Calculated properties

With PBEsol+U, we obtain for PrScPt2Zn (F222, orthorhombic) a calculated energy band gap of 0.00 eV.
With PBE0, we obtain for AuAgCl6 (P312, trigonal) a calculated energy band gap of 1.48 eV.
With HISS, we obtain for MgPt5 (Cmmm, orthorhombic) (uniaxially strained by -0.75% along [100]) a calculated energy band gap of 0.00 eV.
Experimentally, AgCNS (C2/c) has a band gap of 3.4 eV (powder, nanostructure, diffuse reflectance). With DSH, we obtain for AgCNS (R3m, rhombohedral) (uniaxially strained by +0.5% along [1-100]) a calculated energy band gap of 4.87 eV.
Calculations on MgZnGeS4 (I-4, tetragonal) (lattice fixed to that of CdZnGeS4) with DD-RSH-CAM yield a calculated energy band gap of 4.12 eV.
Calculations on RhCu2Al (F-43m, cubic) with HSE06 yield a calculated energy band gap of 0.00 eV.
Calculations on ordered Mg0.25Hg0.75O (Pmmm, orthorhombic) with LDA yield a calculated energy band gap of 0.00 eV.
Calculations on ZrSnPt3Se10 (P3m1, trigonal) (at a pressure of 1.5 GPa) with HISS yield a calculated energy band gap of 0.00 eV.
Calculations on Pd3Rh (Pm-3m, cubic) (lattice fixed to that of Pd3Ag) with HSE06 yield a calculated energy band gap of 0.00 eV.
In experiments on unstrained WRu (phase not stated), the band gap is 0 eV (a metal, no gap). Calculations on WRu (Pmma) (on the lattice of WPt) with HSE06 yield a calculated energy band gap of 0.00 eV.
Calculations on ordered Ge0.125Si0.875 (I-42m, tetragonal) (under biaxial strain of +1% in the (001) plane) with PBEsol yield a calculated energy band gap of 0.30 eV.
Calculations on Hg2ZnSSe2 (P3m1, trigonal) with HSE06 yield a calculated energy band gap of 0.31 eV.